DFT results

Crystal; Space group; Case; Functional; Remark; Result; expt.
YbSm2CF4; R-3m; -; r2SCAN meta-GGA; -; "density ρ 7.62 g/cc; ΔE vs. competing phases -15 meV per atom; Fermi-level density of states 0.66 per eV per atom"; -
CuI; Pnma; -; HSE06+D3; -; enthalpy of formation -0.21 eV atom⁻¹; CuI (marshite, F-43m): formation enthalpy -67.8 kJ/mol (298 K)
SrTlOBr; P21/m; -; r2SCAN+rVV10; -; net magnetization 0.00 μB per atom; -
(⅓ ML Cl + ⅓ ML H + ⅓ ML I)/Si(111) at strain ε = −2.5%; -; -; DFT (PBEsol); -; energy of grafting -0.450 eV per site; -
Cu2Ba2O3; C2/m; -; r2SCAN meta-GGA; -; "density ρ 5.05 g/cc; ΔE vs. competing phases 41 meV per atom; cohesive energy per atom 4.75 eV atom⁻¹"; -
AlLiSiO4; Imma; -; r2SCAN meta-GGA; -; K_0 183 GPa; -
CuBa2O2Cl; R-3m; -; r2SCAN meta-GGA; -; enthalpy of formation -2.36 eV atom⁻¹; -
Lu6Ge4O17; P2/c; -; r2SCAN meta-GGA; -; net magnetization 0.00 μB per atom; -
Rh; -; -; DFT (PBE); -; enthalpy of formation 0.00 eV atom⁻¹; -
Ga4NiGd; Cmcm; -; r2SCAN meta-GGA; -; average volume per atom 17.0 Å3/atom; -
SiGe:B (5% Ge, N_B = 10^19.23 cm⁻³, T_growth = 900 °C); -; -; HSE with exchange set by host (25% Si, 33% Ge); an upper limit; log10 of the number of compensating elementary charges per cm³ 12; -
AlTiPd2(0001); P63/mmc; -; r2SCAN meta-GGA; -; E_surf 1.72 J m-2; -
GaIrU; P-62m; -; the Hubbard-I limit (on PBEsol, with multiplets scaled as the lanthanides' are); -; "valence state of the f-block ion (Hubbard-I limit) 4; VB → f electron transfer energy in the Hubbard-I limit 0.5 eV"; -
PbCl2; Fm-3m; -; HSE06 hybrid DFT; -; calculated electronic band gap 4.39 eV; PbCl2 (Pnma): band gap 4.86 eV (probably a direct gap, at an unstated temperature, from optical spectra, on microcrystals embedded in NaCl)
ScOs (B2) at Os richness 0; -; -; PBE (five facets); -; "average electronic work function (EWF) 2.84 eV; average surface stress f -0.195 N/m"; -
NaHf4Ru3Au2; P4/mmm; (001) surface, another cut; r2SCAN meta-GGA; -; E_surf 0.77 J m-2; -